Calculated properties

With DFT (r2SCAN), we obtain for MnO2 (P-31m) a shear elastic modulus of 155 GPa and a Young's modulus of 386 GPa.
With DFT (r2SCAN), we obtain for Nb2Co3Be12Ga2 (R-3m) a mass per unit volume of 5.31 g/cc, a ΔE vs. competing phases of 89 meV atom⁻¹, a cohesive energy per atom of 4.29 eV/atom and a D(E_F) of 0.50 per eV per atom.
Calculations on TlHg2SbTe4 (P-3m1) with r2SCAN+rVV10 yield a formation energy from the elements of -0.18 eV/atom.
Calculations on Ba6Ni2O9 (I4/m) with r2SCAN+U yield a calculated smallest direct gap of 1.95 eV.
With DFT (r2SCAN), we obtain for RbK2PdF5 (P4/mbm) a mass per unit volume of 3.81 g/cc, a ΔE vs. competing phases of -1 meV atom⁻¹ and a cohesive energy per atom of 3.72 eV/atom.
With r2SCAN, of the electrons alone, we obtain for MgB2O4 (Ama2) a refractive index (RI) of 1.697 and a n_max − n_min of 0.010. Experiment gives MgB2O4 (phase not stated) a refractive index of 1.605 (at 589 nm, least principal value).
With hybrid DFT (HSE06), we obtain for BaZnOTe (P3m1) a calculated smallest direct gap of 2.84 eV and a mass per unit volume of 5.56 g/cc.
Calculations on NiBe3P2 (Pn-3m) with DFT (r2SCAN) yield a magnetic moment per atom of 0.00 Bohr magnetons per atom.
Calculations on CrVO3(OH) (Pm) with r2SCAN+U+rVV10 yield a calculated energy band gap of 0.64 eV.
With r2SCAN+rVV10, we obtain for CsBaCl3 (Cmcm) a volume of 36.6 A^3/atom.
With DD-r2SCANH with spin-orbit coupling, we obtain for LuOCl (R-3m) an energy by which the lowest direct gap exceeds the band gap with the DD-r2SCANH functional of 0.28 eV.
Calculations on Hg3(AsO4)I (Pc) with HSE06+D3 yield a calculated smallest direct gap of 2.33 eV, a mass per unit volume of 9.26 g/cc and a ΔE vs. competing phases of 25 meV atom⁻¹.
Calculations on W3Si4N9 (P-6m2) with DFT-PBE yield a mass per unit volume of 7.24 g/cc, a ΔE vs. competing phases of 46 meV atom⁻¹, a cohesive energy per atom of 6.49 eV/atom and a D(E_F) of 0.09 per eV per atom.
Calculations on La3BiSe3 (R3c) with hybrid DFT (HSE06) yield a calculated smallest direct gap of 0.85 eV.
Calculations on ZrV2H5 (I4_1/amd) with DFT (r2SCAN) yield a formation energy from the elements of -0.26 eV/atom.
Calculations on Li3AlP2 (Ibam) with G0W0 with the Wannier-Mott model (from r2SCAN) (remark: with the Wannier-Mott model standing in for that equation, estimated for the indirect exciton, with the direct one at 2.83 eV) yield a calculated optical gap E_opt from G_0W_0 plus the Bethe-Salpeter equation of 2.57 eV. Experimentally, Li3AlP2 (orthorhombic, Cmce) has a band gap of 2.75 eV (approximate value).
With r2SCAN+rVV10 with independent particles and HSE06's gap, where absorption reaches 1 per μm, we obtain for Bi3SbI2Br2 (Cm) (gap: HSE06, wavelength: 589, thickness: 500) (remark: by direct transitions alone, 0.10 eV above the indirect gap) a photon energy at α = 1 × 10⁴ cm⁻¹ of 1.09 eV.
Calculations on U2AsP (R-3m) with r2SCAN+rVV10 yield a formation energy from the elements of -1.21 eV/atom.
With spin-polarised G0W0@HSE06 (with PBE+U's spin-orbit coupling added), we obtain for AgMnF3 (R-3) (start: HSE06) a QP band gap E_g (G0W0/HSE06, with SOC) of 4.63 eV and a conduction band edge spin splitting (HSE06+G0W0 with SOC) of 0.29 eV.
Calculations on RbMnO2 (P-62c) with DFT (r2SCAN) yield a volume of 21.6 A^3/atom.
Calculations on Lu2H2TeSe (P3m1) with vdW-DF-cx yield a magnetic moment per atom of 0.00 Bohr magnetons per atom.
Calculations on CdThBr6 (P-31c) with DFT (r2SCAN) yield an ε_∞ (r2SCAN) of 3.55.
With DFT (r2SCAN), we obtain for CsKPd (P6_3/mmc) a mass per unit volume of 4.15 g/cc, a ΔE vs. competing phases of 118 meV atom⁻¹ and a cohesive energy per atom of 1.79 eV/atom.
Calculations on Fe2O3 (Pna2_1) with r2SCAN+U yield a formation energy from the elements of -1.67 eV/atom. Experiment gives it a formation enthalpy of -797.9 kJ/mol (acid solution calorimetry).